At the r²SCAN level, HfZrTiRuN4 (space group P2/m, monoclinic) ((001) in-plane biaxial strain of +1.5%) shows a cell length a of 5.281 Å, a lattice constant b of 3.258 Å, a lattice constant c of 5.441 Å, a crystal density of 9.020 g cm⁻³, a mean nearest-neighbor separation of 2.202 Å and a minimum distance from Ru to its nearest neighbors of 2.210 Å.
At the HSE level, HfAl2F8 (space group C2/m, monoclinic) ((010) in-plane biaxial strain of +2%) shows a cell length a of 8.583 Å, a lattice constant b of 6.796 Å, a lattice constant c of 5.279 Å, a crystal density of 4.146 g cm⁻³, a mean nearest-neighbor separation of 1.925 Å and a minimum distance from Hf to its nearest neighbors of 2.002 Å.
According to r²SCAN, Co2Pt3Ni2 (space group I4mm, tetragonal) (+2.4% [110] uniaxial strain) has a cell length a of 2.701 Å, a lattice constant c of 24.77 Å, a crystal density of 15.09 g cm⁻³, a mean nearest-neighbor separation of 2.525 Å and a longest Co–X distance (X = first-shell neighbor) of 2.701 Å.
At the r²SCAN level, NbMo3CN3 (space group P3m1, trigonal) ((0001) in-plane biaxial strain of +0.8%) shows a cell length a of 2.918 Å, a lattice constant c of 11.40 Å, a crystal density of 8.591 g cm⁻³, a mean nearest-neighbor separation of 2.172 Å, a minimum distance from Nb to its nearest neighbors of 2.243 Å and a longest Nb–X distance (X = first-shell neighbor) of 2.250 Å.
At the r²SCAN level, RuNi3Ge2Si2 (space group Amm2, orthorhombic) (-1% [010] uniaxial strain) shows a cell length a of 3.099 Å, a lattice constant b of 6.664 Å, a lattice constant c of 9.735 Å, a crystal density of 7.907 g cm⁻³, a mean nearest-neighbor separation of 2.364 Å and a minimum distance from Ge to its nearest neighbors of 2.377 Å.
According to HSE06+D3, N (space group R-3c) (at 0.5 GPa) (remark: doubtful: the pseudopotential, basis or grid may have caused an error) has a cell length a of 9.174 Å and a crystal density of 1.215 g cm⁻³. In the lab, N2 (cubic, Pa-3) at ambient pressure shows a density of 1.03 g/cm³.
At the r²SCAN level, RhCu4Al5 (space group C2/m, monoclinic) ((010) in-plane biaxial strain of +3%) shows a cell length a of 12.45 Å, a lattice constant b of 3.955 Å, a lattice constant c of 6.997 Å, a crystal density of 5.643 g cm⁻³, a mean nearest-neighbor separation of 2.500 Å and a minimum distance from Cu to its nearest neighbors of 2.466 Å.
At the HSE06+D3 level, BiSbSe3 (space group C2/m, monoclinic) shows a cell length a of 14.75 Å, a lattice constant b of 3.977 Å, a lattice constant c of 9.875 Å, a crystal density of 6.534 g cm⁻³, a mean nearest-neighbor separation of 2.649 Å and an interaxial angle β in the conventional cell of 94.97 degrees.
According to r²SCAN, In2SnSe (space group Pmn21, orthorhombic) has a cell length a of 4.687 Å, a lattice constant b of 9.065 Å, a lattice constant c of 6.252 Å, a crystal density of 5.342 g cm⁻³ and a mean nearest-neighbor separation of 2.766 Å.
According to rVV10, SiCl2F3I (space group Cmce, orthorhombic) (P = 0.5 GPa) has a cell length a of 6.455 Å, a lattice constant b of 8.113 Å, a lattice constant c of 23.22 Å, a crystal density of 3.090 g cm⁻³ and a mean nearest-neighbor separation of 1.988 Å.
At the r²SCAN level, La2Pd2Au3 (space group C2/m, monoclinic) shows a cell length a of 10.07 Å, a lattice constant b of 4.399 Å, a lattice constant c of 7.280 Å, a crystal density of 11.83 g cm⁻³, a mean nearest-neighbor separation of 2.866 Å and an interaxial angle β in the conventional cell of 109.7 degrees.
At the GGA-PBEsol level, P2-NaCoO2 (space group P63/mmc) shows a cell length a of 2.886 Å, a lattice constant c of 10.34 Å, a crystal density of 5.073 g cm⁻³ and a mean nearest-neighbor separation of 2.025 Å.
According to r²SCAN, WMoSi3C5 (space group R3m, rhombohedral) ((0001) in-plane biaxial strain of -4.5%) has a cell length a of 2.959 Å, a lattice constant c of 41.94 Å, a crystal density of 6.645 g cm⁻³, a mean nearest-neighbor separation of 1.875 Å, a minimum distance from Mo to its nearest neighbors of 1.994 Å and a longest Mo–X distance (X = first-shell neighbor) of 2.109 Å.
According to r²SCAN, Sc3InO (space group Pm-3m, cubic) (+0.5% [111] uniaxial strain) has a cell length a of 4.447 Å, a crystal density of 5.015 g cm⁻³, a mean nearest-neighbor separation of 2.407 Å, a minimum distance from O to its nearest neighbors of 2.224 Å, a longest O–X distance (X = first-shell neighbor) of 2.224 Å and an average transverse strain of -0.111 %.
According to r²SCAN, In4Cd3 (space group R-3m) (at 1.5 GPa) (remark: doubtful: the k-mesh, or the interpolation on it, may be too coarse) has a cell length a of 5.078 Å, a lattice constant c of 22.89 Å, a minimum distance from Cd to its nearest neighbors of 3.078 Å and a longest Cd–X distance (X = first-shell neighbor) of 3.744 Å.
At the r²SCAN level, V5Ge3 (space group P63/mcm, hexagonal) (+1% [1-100] uniaxial strain) (remark: doubtful) shows a cell length a of 7.310 Å, a lattice constant c of 4.942 Å, a crystal density of 6.912 g cm⁻³, a mean nearest-neighbor separation of 2.480 Å, a minimum distance from Ge to its nearest neighbors of 2.479 Å and a longest Ge–X distance (X = first-shell neighbor) of 2.962 Å. Measurements on unstrained V5Ge3 (D8_8 type, P63/mcm) find a = 7.273, c = 4.958 Å (hot-pressed specimen with 40 at-% Ge, X-ray diffraction).
At the r²SCAN level, NiRhF6 (space group R-3, rhombohedral) shows a cell length a of 4.900 Å, a lattice constant c of 13.49 Å, a crystal density of 4.893 g cm⁻³ and a mean nearest-neighbor separation of 1.935 Å.
At the r²SCAN level, BaTi2O5 (space group C2/m, monoclinic) (P = 4 GPa) shows a cell length a of 16.85 Å, a lattice constant b of 3.877 Å, a lattice constant c of 9.358 Å, a crystal density of 5.240 g cm⁻³, a mean nearest-neighbor separation of 1.969 Å and a minimum distance from O to its nearest neighbors of 1.726 Å. In experiments on BaTi2O5 (monoclinic, C2) at ambient pressure, the density is 5.2 g/cm³ (single crystal).
According to r²SCAN, Ti6MoCu (space group Pmmm, orthorhombic) has a cell length a of 3.140 Å, a lattice constant b of 6.065 Å, a lattice constant c of 6.758 Å, a crystal density of 5.763 g cm⁻³ and a mean nearest-neighbor separation of 2.712 Å.
At the r²SCAN level, PtZnC4N4 (space group P42/mcm, tetragonal) (P = 3 GPa) shows a cell length a of 4.837 Å, a lattice constant c of 14.58 Å, a crystal density of 3.547 g cm⁻³, a mean nearest-neighbor separation of 1.314 Å and a ⟨dNN⟩ (Pt site, 4-fold coordination) of 1.952 Å. When PtZnC4N4 (P42/mcm) at ambient pressure is measured, a = 5.359, c = 13.455 Å (single crystal, 291 K, single-crystal X-ray diffraction).
At the GGA-PBEsol level, CoNi4Ru2Ge4 (space group P3m1, trigonal) shows a cell length a of 3.992 Å, a lattice constant c of 10.12 Å, a crystal density of 9.347 g cm⁻³ and a mean nearest-neighbor separation of 2.410 Å.
At the r²SCAN level, Sr2Mn3Sb2O2 (space group I4/mmm, tetragonal) (spin-restricted) shows a cell length a of 3.797 Å, a lattice constant c of 22.49 Å, a crystal density of 6.302 g cm⁻³ and a mean nearest-neighbor separation of 2.340 Å. In the lab, Sr2Mn3Sb2O2 (I4/mmm) shows a = 4.262 Å.
According to r²SCAN, Pd4Ag5 (space group Immm) (+1.5% biaxial strain in the (100) plane) has a cell length a of 2.817 Å, a lattice constant b of 8.664 Å, a lattice constant c of 12.08 Å, a crystal density of 10.87 g cm⁻³, a mean nearest-neighbor separation of 2.814 Å and a minimum distance from Ag to its nearest neighbors of 2.816 Å.
At the r²SCAN level, Ba2AgAuIn (space group Imm2) shows a cell length a of 4.836 Å, a lattice constant b of 9.923 Å, a lattice constant c of 6.483 Å, a crystal density of 7.412 g cm⁻³, a mean nearest-neighbor separation of 3.144 Å and a longest Ag–X distance (X = first-shell neighbor) of 2.989 Å.
At the HSE06+D3 level, HfSn2SSe5 (space group P3m1) (+0.75% uniaxial strain along [1-100]) shows a cell length a of 3.785 Å, a lattice constant c of 18.91 Å, a crystal density of 5.992 g cm⁻³, a mean nearest-neighbor separation of 2.656 Å, a minimum distance from Se to its nearest neighbors of 2.679 Å and a longest Se–X distance (X = first-shell neighbor) of 2.696 Å.
At the GGA-PBEsol level, Cr5Ge3C (space group P63/mcm, hexagonal) shows a cell length a of 7.005 Å, a lattice constant c of 4.907 Å, a crystal density of 7.802 g cm⁻³, a mean nearest-neighbor separation of 2.247 Å, a minimum distance from C to its nearest neighbors of 1.985 Å and a longest C–X distance (X = first-shell neighbor) of 1.985 Å.
According to HSE, K2SiAsP (space group Ima2, orthorhombic) has a cell length a of 6.231 Å, a lattice constant b of 13.16 Å, a lattice constant c of 6.977 Å, a crystal density of 2.463 g cm⁻³, a mean nearest-neighbor separation of 2.725 Å and a minimum distance from As to its nearest neighbors of 2.372 Å.
According to r²SCAN, MgPbSe2 (space group C2/m, monoclinic) has a cell length a of 13.63 Å, a lattice constant b of 4.105 Å, a lattice constant c of 7.295 Å, a crystal density of 6.450 g cm⁻³, a mean nearest-neighbor separation of 2.846 Å and an interaxial angle β in the conventional cell of 100.8 degrees.
At the r²SCAN level, Ti2W5 (space group C2/m, monoclinic) (-0.8% [010] uniaxial strain) shows a cell length a of 10.05 Å, a lattice constant b of 3.148 Å, a lattice constant c of 7.126 Å, a crystal density of 15.10 g cm⁻³, a mean nearest-neighbor separation of 2.708 Å and a minimum distance from Ti to its nearest neighbors of 2.740 Å.
At the r²SCAN level, Ag3PS4 (space group Pmn21) (-1.2% uniaxial strain along [010]) shows a cell length a of 7.645 Å, a lattice constant b of 6.852 Å, a lattice constant c of 6.531 Å, a crystal density of 4.687 g cm⁻³, a mean nearest-neighbor separation of 2.229 Å and a minimum distance from S to its nearest neighbors of 2.041 Å. In the lab, Ag3PS4 (Pmn21) shows a = 7.647, b = 6.858, c = 6.506 Å (diffraction, on the paper's own axes).
According to rev-vdW-DF2, S (space group C2221, orthorhombic) has a cell length a of 5.154 Å, a lattice constant b of 8.173 Å, a lattice constant c of 4.575 Å, a crystal density of 2.210 g cm⁻³ and a mean nearest-neighbor separation of 1.970 Å. Measurements on S (orthorhombic, Fddd) find a density of 2.09 g/cm³ (293 K).
According to r²SCAN, Ga7NP3As3 (space group R3m) has a cell length a of 3.842 Å, a lattice constant c of 65.78 Å, a crystal density of 4.857 g cm⁻³ and a mean nearest-neighbor separation of 2.299 Å.